1. PbCu2Er2 in Cmmm: DFT (r2SCAN) volume 21.1 Å³ per atom
2. V2HfO6 in Pbcn: r2SCANh volume 10.1 Å³ per atom
3. Zn4NaSb3 in P63/mmc: DFT (PBEsol) volume 24.1 Å³ per atom [measured: volume = 24.94 Å³/atom (295 K, diffraction)]
4. InAsS in P21/m: HSEsol volume 21.3 Å³ per atom
5. AlNaSi2N4 in I-4: DFT (r2SCAN) volume 10.3 Å³ per atom
6. ZrAl2Si in I-4m2: DFT (r2SCAN) volume 16.4 Å³ per atom
7. Y2CuSe in Cmcm: DFT (r2SCAN) volume 23.0 Å³ per atom
8. HgB4O7 in Pmn21: hybrid DFT (HSE06) volume 8.2 Å³ per atom